First-principles data

When cubic Na3SbSe4 in I-43m (+1.2% biaxial strain in the (001) plane) is calculated with GGA-PBE (remark: doubtful), the static dielectric constant is 17.8. We ran GGA-PBE on ordered Sn0.5Si0.25Ge0.25O2 in Immm (biaxial ε∥ = +2%, (001) plane) (remark: doubtful) and found that its static dielectric constant is 16.2. When delafossite CuAlO2 in R-3m (biaxial ε∥ = -0.8%, (0001) plane) is calculated with GGA-PBEsol, the static dielectric constant is 9.5. In experiments on unstrained CuAlO2 (R-3m), the static permittivity is 9.3 (single crystal, in the basal plane, infrared reflectance and fringe fit). We ran GGA-PBE on alpha-CsCl in Pm-3m (+1.5% (001) biaxial strain, out-of-plane dimension fixed) and found that its static dielectric constant is 11.9. In experiments on unstrained CsCl (Pm-3m), the static permittivity is 7.2 (infrared reflectivity oscillator fit). We ran GGA-PBEsol on Ba2CuO2Cl in R-3m (biaxial ε∥ = +1%, (0001) plane) and found that its static dielectric constant is 9.0. We ran PBE+D3(BJ) on AlB2N2P in Cm and found that its static dielectric constant is 10.0. We ran GGA-PBEsol on Be4TeO7 in F-43m (under 3 GPa) and found that its static dielectric constant is 7.2. We ran r²SCAN on HfSiC2 in P3m1 (biaxial ε∥ = -1.5%, (11-20) plane) (remark: doubtful) and found that its static dielectric constant is 16.3. When LiI (lithium iodide) in P6_3/mmc is calculated with GGA-PBE, the static dielectric constant is 15.2. Measurements on LiI (Fm-3m) find a static permittivity of 16.85. When NaYAsBr in R3m (-2% biaxial strain in the (0001) plane) is calculated with DFT-LDA, the static dielectric constant is 13.9. When wurtzite AlSb in P6_3mc (biaxial ε∥ = -1.5%, (0001) plane) is calculated with GGA-PBEsol (remark: doubtful), the static dielectric constant is 12.8. As measured, unstrained AlSb (zincblende, F-43m) has a static permittivity of 11. When 3R-WS2 in R3m is calculated with PBE+D3(BJ), the static dielectric constant is 11.8. We ran GGA-PBEsol on ordered Mg0.5Zn0.5Se in P-4m2 and found that its static dielectric constant is 8.7. We ran GGA-PBE on Al2PAs in R3m (+3% uniaxial strain along [0001], other dimensions held) and found that its static dielectric constant is 11.3. When ordered Cs0.5Rb0.5H in P4/mmm is calculated with GGA-PBE, the static dielectric constant is 12.1. When SrLaGaO4 in I4mm (+2% uniaxial strain along [110], other dimensions held) is calculated with GGA-PBEsol, the static dielectric constant is 38.4. Experiment gives unstrained SrLaGaO4 (I4/mmm) a static permittivity of 22. We ran GGA-PBEsol on zinc-blende BP in F-43m (biaxial ε∥ = -1.5%, (111) plane) and found that its static dielectric constant is 9.5. Experimentally, unstrained BP (F-43m) has a static permittivity of 11. We ran GGA-PBEsol on zinc-blende GaN in F-43m and found that its static dielectric constant is 10.6. Experimentally, GaN (F-43m) has a static permittivity of 9.3 (zincblende). When C in R-3 is calculated with GGA-PBE, the static dielectric constant is 7.3. Measurements on C (diamond, Fd-3m) find a static permittivity of 5.68 (at 1 GHz). When rutile-type SiO2 (+2.4% axial strain along [110] at fixed cross-section) is calculated with GGA-PBE, the static dielectric constant is 13.5. Experimentally, unstrained SiO2 (amorphous, silica glass) has a static permittivity of 3.8 (298 K). When tetragonal PbTiO3 is calculated with RPBE+U (remark: doubtful: it relaxed to a cell whose proportions differ from the given one's by over 8%), the static dielectric constant is 24.8. When PbTiO3 (P4mm) is measured, the static permittivity is 190 (298 K). When RbNaHI in P4mm (+1% [001] uniaxial strain) is calculated with GGA-PBE, the static dielectric constant is 8.2. When ordered Sc0.5Al0.5N in P3m1 is calculated with GGA-PBE, the static dielectric constant is 11.7. We ran GGA-PBE on ordered Mg0.5Cd0.5S in R-3m (-2.4% axial strain along [11-20] at fixed cross-section) and found that its static dielectric constant is 22.4. When CaF2 (calcium fluoride) in Fm-3m (biaxial ε∥ = +1.2%, (001) plane) is calculated with GGA-PBEsol, the static dielectric constant is 8.5. Measurements on unstrained CaF2 (Fm-3m) find a static permittivity of 6.64 (303 K). We ran DFT-LDA on ordered Ga0.25Al0.75As in Cm (+3% shear, axes [001] and [010]) (remark: doubtful) and found that its static dielectric constant is 12.3. When ScLuO3 (scandium lutetium oxide) in P3m1 is calculated with GGA-PBEsol, the static dielectric constant is 21.4. When CsLiH4SO5 in Cm (biaxial ε∥ = -1.5%, (001) plane) is calculated with GGA-PBE, the static dielectric constant is 6.1. We ran GGA-PBEsol on ordered CdSe0.5S0.5 in P6_3mc (remark: doubtful) and found that its static dielectric constant is 10.9. When Sr2TiSnO6 in Fm-3m (on the lattice of Ba2TiSnO6) is calculated with GGA-PBEsol, the static dielectric constant is 98.0. When rutile MgF2 in P42/mnm (-4.5% uniaxial strain along [100]) is calculated with GGA-PBEsol, the static dielectric constant is 5.3. Experiment gives unstrained MgF2 (P42/mnm) a static permittivity of 5.289 (powder, 300 K, capacitance at 1 kHz). When ordered CdS0.75Se0.25 in P3m1 (-1.5% (0001) biaxial strain, out-of-plane dimension fixed) is calculated with GGA-PBE (remark: doubtful), the static dielectric constant is 10.0.